DFT results

| crystal | symmetry | case | functional | remark | result | experiment |
|---|---|---|---|---|---|---|
| rhombohedral intermetallic Co3AgCu3 | R3m, no. 160 | - | EAM (force field) | without LO-TO splitting | highest-frequency Γ mode without LO–TO splitting 301 cm⁻¹ | - |
| rhombohedral In3GaP4 (indium gallium phosphide) | R3m, no. 160 | Zn-for-In substitution (ZnIn) (site 2 of 6), 1 in 18 | PBEsol | - | calculated largest spacing between adjacent energy levels near the Fermi level 0.327 eV; calculated highest occupied to lowest unoccupied eigenvalue gap 0.000 eV | In0.75Ga0.25P (P63mc): band gap = 1.6 eV (nanostructure, 10 K, photoluminescence assigned to band-to-band emission) |
| tetragonal YIr2GaSi (yttrium iridium gallium silicide) | P4/nmm, no. 129 | (100) slab, 8.1 Å film | HSE12s | - | E_vac − EF 4.15 eV | - |
| monoclinic intermetallic Ag5Cu4 | C2/m, no. 12 | Ni-for-Ag substitution (NiAg) (site 2 of 3), 1 in 20 | r²SCAN | - | substitutional energy 0.56 eV | - |
| YB4 | P4/mbm | P substituting for B (site 1 of 3), 1 in 32 | mBEEF | doubtful: it includes the strain energy of another functional's geometry | substitutional energy 3.67 eV | - |
| cadmium(II) iodide (CdI2) | - | neutral vacant Cd site (VCd) in a sheet, 36-atom cell | HSE12 | doubtful: the run may have ended in a false, metastable or unconverged electronic or spin state | CBM depth below vacuum 5.97 eV | - |
| rhombohedral Sr3ZnN (strontium zinc nitride) | R-3m, no. 166 | Mg-for-Zn substitution (MgZn), 1 in 7 | r²SCAN+rVV10 | - | substitutional energy 0.20 eV | - |
| MgLu2TiO6 | P21/c | (010) surface, 11.1 Å film | SOGGA | - | ionization potential 6.03 eV | - |
| TaMnGe | P-62m | (10-10) surface, 22.2 Å film | HSE12s | doubtful | E_vac − EF 4.28 eV | - |
| monoclinic Ta3Nb5P8 (tantalum niobium phosphide) | Cm, no. 8 | neutral vacant P site (VP) (site 4 of 8), 32-atom cell, from the pure elements | r²SCAN | - | formation enthalpy 4.46 eV | - |
| Ti3AuN | Pm-3m | neutral N vacancy, 35-atom cell, from the pure elements | r²SCAN+rVV10 | doubtful: it includes the strain energy of another functional's geometry | formation enthalpy 4.92 eV | - |
| tetragonal NdIrP (neodymium iridium phosphide) | I4_1md, no. 109 | (110) slab, 4.3 Å film | PBEsol+SOC | - | average DOS within approximately ±0.2 eV of the Fermi level 1.597 states/eV per atom; maximum local spin moment 3.034 μ_B; maximum absolute m_orb over all atomic sites 2.023 μ_B | - |
| monoclinic Ca3Al2Si2 (calcium aluminum silicide) | C2/m, no. 12 | In-for-Al substitution (InAl), 1 in 10 | r²SCAN+D3(BJ)-ATM | doubtful: it includes the strain energy of another functional's geometry | substitutional energy 0.03 eV | - |
| orthorhombic Ba2MgP2 (barium magnesium phosphide) | Cmc2_1, no. 36 | (100) slab, 8.9 Å film | BEEF-vdW | - | ionization potential 3.51 eV | - |
| triclinic Bi4Sb2Se9 | P-1, no. 2 | - | PET-OMat-S+D3(BJ) (machine-learned potential) | - | Hill-averaged shear modulus GH 19.40 GPa; Hill-averaged Young's modulus 49.43 GPa; ω_max(Γ) of the simulation cell 187.8 cm⁻¹; ΔH_mix relative to Bi2Se3 (R-3m) and Sb2Se3 (R-3m) -2.775 meV atom⁻¹; isotropic Poisson ratio (VRH) 0.274 | - |
| rhombohedral intermetallic La3Pt2 | R-3, no. 148 | - | MS0 | - | average DOS within approximately ±0.4 eV of the Fermi level 0.908 states/eV per atom | - |
| tetragonal intermetallic V3Ga2 | P4/mbm, no. 127 | (100) slab, 6.5 Å film | r²SCAN | - | E_surf 2.59 J/m2 | - |
| triclinic iron(III) chloride (FeCl3) | P1, no. 1 | Se-for-Cl substitution (SeCl) (site 3 of 6), 1 in 24 | HSE06+D3(BJ) | - | calculated largest spacing between adjacent energy levels near the Fermi level 1.976 eV; calculated highest occupied to lowest unoccupied eigenvalue gap 1.976 eV; total magnetic moment per cell 1 μ_B; maximum local spin moment 3.953 μ_B | - |
| BaPdAg2Ga4 | R-3m | - | r²SCAN+D3(BJ)-ATM | - | E_f -0.30 eV/atom | - |
| tetragonal intermetallic Mn2CoAl | P4mm, no. 99 | - | PBEsol | doubtful | mean atomic volume 11.3 A^3/atom | - |
| BaSrCa2Sb2O | Imm2 | - | PBEsol | doubtful: two programs disagree under PBEsol | ε(0) 20.6 | - |
| tetragonal Sc2Sb (scandium antimonide) | P4/nmm, no. 129 | (101) slab, 14.7 Å film | PBEsol | - | E_vac − EF 2.82 eV | - |
| c-zirconium(IV) nitride | I-43d, no. 220 | Rh-for-Zr substitution (RhZr), 8.33% Rh | HSE06 | - | calculated largest spacing between adjacent energy levels near the Fermi level 1.365 eV; calculated highest occupied to lowest unoccupied eigenvalue gap 0.000 eV | undoped Zr3N4 (cubic Th3P4 type, I-43d): band gap = 1.6 eV (direct; spectroscopy combined with theory, soft X-ray spectroscopy) |
| rhombohedral intermetallic BaCa3Pt6Cu2 | R3m, no. 160 | - | SevenNet-0 (machine-learned potential) | - | Hill-averaged shear modulus GH 32.47 GPa; Hill-averaged Young's modulus 89.07 GPa; ω_max(Γ) of the simulation cell 214.7 cm⁻¹; ΔH_mix relative to Ca2Pt3Cu (R-3m) and Ba2Pt3Cu (R-3m) 17.16 meV atom⁻¹; isotropic Poisson ratio (VRH) 0.371; speed of sound (longitudinal, polycrystalline) 3.776 km/s | - |
| Cs2MnBr6 (cesium manganese bromide) | - | slab model of the (111) surface, about 12 Å thick (on the ordered crystal's own axes), with K for the outermost Cs | LDA | - | magnetic moment per atom 0.33 Bohr magnetons per atom | - |
| tetragonal intermetallic Yb2Pd2In | P4/mbm, no. 127 | Mg-for-In substitution (MgIn), 1 in 6 | PET-OMat-S (machine-learned potential) | doubtful: it relaxed to a cell whose proportions differ from the given one's by over 8% | substitutional energy 0.34 eV | - |
| rhombohedral intermetallic V4Mo3 | R-3m, no. 166 | - | LDA | - | average DOS within approximately ±0.2 eV of the Fermi level 0.860 states/eV per atom | - |
| tetragonal LaRhNiSnAs | P4/nmm, no. 129 | (101) slab, 11.9 Å film | optPBE-vdW | - | E_vac − EF 3.42 eV | - |
| orthorhombic intermetallic Pt3Ni5 | Cmmm, no. 65 | Au-for-Pt substitution (AuPt) (next to 8 Ni and 4 Pt), 1 in 12 | PBEsol | - | average DOS within approximately ±0.4 eV of the Fermi level 1.502 states/eV per atom; spin polarization P close to the Fermi level -44.43 %; total magnetic moment per cell 16.98 μ_B; maximum local spin moment 0.735 μ_B | - |
| orthorhombic Ga5AlP3Sb3 | Pmm2, no. 25 | - | DSH | - | calculated largest spacing between adjacent energy levels near the Fermi level 0.980 eV; calculated highest occupied to lowest unoccupied eigenvalue gap 0.980 eV | - |
| hexagonal indium(I) selenide (In2Se) | P6_3/mmc, no. 194 | (0001) slab, 11.3 Å film | r²SCAN | - | calculated energy band gap 0.00 eV | - |
| orthorhombic intermetallic SrLa5Au6 | Cmmm, no. 65 | - | MACE-MPA-0 (machine-learned potential) | without LO-TO splitting | highest-frequency Γ mode without LO–TO splitting 104 cm⁻¹ | - |